formula	space group	system	functional	remark	result	experiment
Nb5Ta3	No. 229	-	hybrid DFT (HSE06)	-	cell volume per atom 18.0 Å³ per atom	-
Pd5BiSe2	I4/mmm	sheet, 2 layers	HSE06+D3(BJ)	-	electron work function 4.94 eV	-
Ga2Al2In3P2As5	No. 8	-	DFT (r2SCAN)	-	formation enthalpy -0.47 eV per atom	-
HgO (mercuric oxide)	No. 15	neutral vacant Hg site, 36-atom supercell, Hg-rich conditions	r2SCAN+D3(BJ)	-	formation energy E_f 2.54 eV	-
Ta4Au	-	(001) film, about 11 Å thick ({110} on the underlying cubic axes), with Nb for the outermost Ta	DFT (PBEsol)	-	mean nearest-neighbour (NN) spacing 2.774 Å; height difference Δz between the highest and lowest atoms 8.846 Å; minimum distance d_min from a substitution site to any atom in the rest of the slab 2.761 Å	-
InCu6Si	No. 25	neutral H at an interstitial site, supercell size: 32 atoms, reference: pure elements	DFT (PBEsol)	-	formation energy E_f 0.61 eV	-
Zn3TiSc2	No. 123	-	DFT (PBEsol)	-	cell volume per atom 16.9 Å³ per atom	-
AgCuPd6Fe2	No. 8	-	PET-OMat-S (machine-learned potential)	-	cell volume per atom 14.7 Å³ per atom	-
AlGa2N3	No. 20	neutral vacant Ga site (site 1 of 2), supercell size: 48 atoms, reference: pure elements	hybrid DFT (HSE06)	doubtful: it includes the strain energy of another functional's geometry	formation energy E_f 7.84 eV	-
Ti3Sn2N5	C2/m	-	hybrid DFT (HSE06)	-	theoretical E_gap 0.00 eV	-
Zr5Te6	No. 164	substitutional Sc impurity at the Zr site (site 4 of 4), 1/15 substitution	PET-MAD-S 1.6 (machine-learned potential)	-	substitution energy -0.65 eV	-
Al3InMg2O8	No. 12	neutral vacant Mg site, supercell size: 28 atoms, reference: pure elements	hybrid DFT (HSE06)	doubtful: it includes the strain energy of another functional's geometry	formation energy E_f 8.94 eV	-
BiSr3O6	No. 148	substitutional Sn impurity at the Bi site, 1/4 substitution	DFT (PBEsol)	-	density of electronic states g(E) within roughly 0.4 eV on either side of the Fermi level 1.125 states/eV per atom	-
La2Pd6P	R-3m	(0001) surface, 5.7 Å film	optB88-vdW	doubtful: it includes the strain energy of another functional's geometry	specific surface energy 1.22 J/m^2	-
Ga2Te5 (digallium pentatelluride)	No. 87	-	hybrid DFT (HSE06)	-	theoretical width of the largest electronic gap close to EF 1.350 eV; theoretical HOMO-LUMO energy gap ΔEHL 1.350 eV	Ga2Te5 (I4/m): smallest direct gap = 1.36 eV (film, optical absorption corrected for scattering)
Al3Ni2CoRu2	No. 160	neutral vacant Ru site (8-fold site), supercell size: 32 atoms, reference: pure elements	SevenNet-l3i5 (machine-learned potential)	-	formation energy E_f 0.64 eV	-
Tl2ReCl6	Fm-3m	Pb substituting for Tl, 1 in 8	DFT-LDA	not the ground state	M_tot per cell 11 μ_B; largest on-site spin moment 1.986 μ_B	-
CuAuTiHf	No. 99	(110) facet, slab thickness = 11.6 Å	hybrid DFT (HSE06)	-	density of electronic states g(E) within roughly 0.2 eV on either side of the Fermi level 0.509 states/eV per atom	-
InGa2As2Sb	Cm	-	optPBE-vdW	doubtful: it includes the strain energy of another functional's geometry	formation enthalpy -0.22 eV per atom	-
Zn3Pt	No. 139	(100) facet, slab thickness = 5.7 Å	AM05	-	electron work function 3.68 eV	-
CoTa2	No. 140	substitutional Cd impurity at the Ta site, 1/16 substitution	r2SCAN+SOC	-	density of electronic states g(E) within roughly 0.4 eV on either side of the Fermi level 0.874 states/eV per atom	-
RhNb14Ta	No. 123	neutral Ta antisite on the Nb site (site 4 of 5), supercell size: 32 atoms, reference: pure elements	vdW-DF2	doubtful: it includes the strain energy of another functional's geometry	formation energy E_f 0.08 eV	-
Fe2MnSi	No. 225	substitutional Pd impurity at the Si site, 1/8 substitution	DFT (PBEsol)	-	substitution energy 2.90 eV	-
GaBi3	Pm-3m	-	BEEF-vdW	-	cell volume per atom 30.8 Å³ per atom	-